Calculated properties

KLiTa2O6 [R3], (0001) plane strained biaxially by -1.5% by HSE06 -> calculated smallest direct gap 4.482 eV
ScGaO3 [Pnma] by PBEsol0 -> calculated smallest direct gap 6.396 eV
S [P3_121] by PBE+D3 -> calculated smallest direct gap 2.221 eV
K2TaNbO6 [Fm-3m] by HSE06@PBE -> calculated smallest direct gap 3.603 eV
ordered Hf0.5Ti0.5O2 [Pmmn] by LDA -> calculated smallest direct gap 2.234 eV
Cs2O6IBr [Cm], -3% biaxial strain in the (001) plane by PBEsol -> calculated smallest direct gap 2.841 eV
cubic BaSnO3 [Pm-3m] by LDA -> calculated smallest direct gap 0.722 eV [measured: smallest direct gap = 3.5 eV (single crystal, onset of direct absorption, approximate, ellipsometry)]
Ge2Ga2O5 [P-3m1], under 0.5 GPa pressure by SCAN -> calculated smallest direct gap 1.195 eV
K2NaGaP2 [Ibam], uniaxial [010] strain of -3% by HSE06@PBE -> calculated smallest direct gap 2.084 eV
Sb2OS2, 2D slab, uniaxial strain of +4.8% in the sheet plane, transverse to the shortest primitive vector, no Poisson relaxation by LAK -> calculated smallest direct gap 2.549 eV
ordered Sn0.5Ge0.1Si0.4 [Imm2], (001) in-plane biaxial strain of -3%, no out-of-plane cell relaxation by HSE06@PBE -> calculated smallest direct gap 1.318 eV
In2Si2O7 [C2/m] by HSE06@PBE -> calculated smallest direct gap 4.439 eV
YPbSbI2 [P-6m2] by LDA (VWN) -> calculated smallest direct gap 0.481 eV
SnTeO4 [Cmmm] by PBE0@PBE -> calculated smallest direct gap 3.395 eV
stannite Cu2CdSnSe4 by HSE06 -> calculated smallest direct gap 0.625 eV [measured: band gap = 0.94 eV (stannite, direct)]
LiBaGaP2 [I-4m2], -2% uniaxial strain along [001] by PBE+D3 -> calculated smallest direct gap 0.423 eV
N-phase NaNbO3 by GW (G₀W₀@PBEsol) -> calculated smallest direct gap 4.274 eV [measured: NaNbO3 (Pbcm): smallest direct gap = 4.45 eV (295 K, spectroscopic ellipsometry)]
ordered Al0.75Ga0.25N [P3m1], [1-100], [0001] shear strain component = +4.5% by HSE06@PBE -> calculated smallest direct gap 4.412 eV [measured: Al0.75Ga0.25N (alloy, wurtzite, P63mc): band gap = 5.25 eV (film, 300 K, deep-UV photoluminescence)]
cubic Y2O3 by PBEsol -> calculated smallest direct gap 4.134 eV [measured: band gap = 5.6 eV (cubic)]
InGa2As3 [P3m1], on the lattice of InGa2P3 by RPBE -> calculated smallest direct gap 0.260 eV
rock-salt RbCl [Fm-3m], +1.5% biaxial strain in the (001) plane by LDA -> calculated smallest direct gap 4.470 eV [measured: unstrained RbCl (NaCl structure, Fm-3m): band gap = 8.35 eV]
MgBi2Se4, sheet, on the lattice of MgIn2Se4 by PBEsol -> calculated smallest direct gap 0.866 eV
InGaPAs [Pmm2], (001) plane strained biaxially by +1.5% by MS2 -> calculated smallest direct gap 0.426 eV
PbTiO3 [Amm2] by HSE06 -> calculated smallest direct gap 3.476 eV